Hf₃O₈Sr₂ in C2/m, #12, point defect Nb_Hf, 4h position, fractional coordinates 0, 0.26, 0.5, optimal growth conditions for forming this defect / r2SCAN with HSE06 band edges / formation energy with Fermi level at valence band top (charge +1): -3.80 eV / formation energy with Fermi level at valence band top (charge 0): 0.42 eV / formation energy with Fermi level at valence band top (charge -1): 5.31 eV / formation energy with Fermi level at valence band top (charge -2): 10.85 eV / formation energy with Fermi level at valence band top (charge -3): 16.94 eV
Hf₂N₂S in Immm, #71, point defect V_N / r2SCAN with HSE06 band edges / transition level below conduction band (-1/-2): 0.17 eV / transition level above valence band (-2/-3): 3.17 eV / transition level below conduction band (-2/-3): 0.03 eV
BrCl₄Cu in C2/c, #15 / r2SCAN+rVV10 shifted to the HSE06 gap / direct absorption at 589 nm: 22 per μm / efficiency of an ideal solar cell 0.5 μm thick by direct absorption: 31.2 %
CuLaOSe in P4/nmm, #129, at the r2SCAN geometry / G₀W₀@r2SCAN, plus r2SCAN's shift by spin-orbit coupling / calculated least direct gap: 2.77 eV; vs measured: band gap 2.8 eV (powder, diffuse reflectance absorption edge)
Ir₂SiZn in P4/mmm, #123 / r2SCAN meta-GGA / field gradient Vzz (Ir): 10.4 ×10²¹ V/m² / field gradient's asymmetry (Ir): 0.00 / quadrupole coupling size (Ir): 204 MHz / highest NQR line (Ir): 102 MHz
AgZnVO4 in I-4, Co on Zn's site, in equilibrium with the phases into which the crystal would decompose / r2SCAN with HSE06 band edges (remark: further charges may be stable) / formation energy with Fermi level at valence band top (charge +2): -0.56 eV / formation energy with Fermi level at valence band top (charge +1): -0.29 eV / formation energy with Fermi level at valence band top (charge 0): 1.02 eV
Ga₂GeNa₂O₆ in C2/m, #12, vanadium at the Ga position / DD-RSH-CAM / transition level above valence band (+2/+1): 1.25 eV / transition level below conduction band (0/-1): 1.10 eV
C₅Nb₂Sc₅ in C2/m, #12 / r2SCAN meta-GGA / field gradient's asymmetry (Nb): 0.21